Calculated properties

Crystal & Space group & Theory & Result & lab value \\
\hline
In$_2$SrGe$_6$As$_2$(10-13) slab & P-3m1 & r2SCAN & surface energy γ 0.72 J/m² & - \\
PtLa$_2$Ge$_2$ & I4$_1$/amd & r2SCAN & volumetric mass density 8.28 g/cm3; energy relative to the most stable decomposition products 47 meV per atom; cohesion energy 5.32 eV atom⁻¹; DOS at E$_F$ 0.63 per eV per atom & - \\
CoKCsH$_3$ & C2/m & r2SCAN & maximum on-site magnetic moment 1.55 μB; magnetization 0.00 T; energy gain of the FM state over the most stable alternative spin configuration -2 meV per magnetic atom & - \\
VGaO$_3$ & C2/m & r²SCAN+U & volumetric mass density 5.34 g/cm3 & - \\
Co3AsP & P21/m & r²SCAN+rVV10 & volumetric mass density 7.87 g/cm3; energy relative to the most stable decomposition products 36 meV per atom; cohesion energy 4.65 eV atom⁻¹; DOS at E$_F$ 0.44 per eV per atom & - \\
WAlO$_2$Cl$_4$ & C2/m & r2SCAN & maximum on-site magnetic moment 0.37 μB; magnetization 0.00 T; energy gain of the FM state over the most stable alternative spin configuration -6 meV per magnetic atom & - \\
LuCoO3 & P63cm & r²SCAN+U & atomic volume 11.7 Å^3/atom & LuCoO3 (Pnma): volume 10.01 Å³/atom (diffraction) \\
LiAsF$_6$ & R-3 & r2SCAN & volumetric mass density 3.53 g/cm3; energy relative to the most stable decomposition products -133 meV per atom; cohesion energy 3.80 eV atom⁻¹ & - \\
BeReN3 & C2/m & r2SCAN & volumetric mass density 3.47 g/cm3; energy relative to the most stable decomposition products 319 meV per atom; cohesion energy 5.37 eV atom⁻¹ & - \\
Re$_3$Zr$_3$Si$_2$B(20-21) slab & P-62m & r2SCAN & surface energy γ 2.67 J/m² & - \\
BeMn$_6$Nb$_6$Si$_3$As$_2$ & P321 & r2SCAN & shear modulus 101 GPa; elastic modulus (E) 250 GPa & - \\
PdNiBa$_2$O$_5$ & Pmma & r²SCAN+U & computed energy gap 0.71 eV & - \\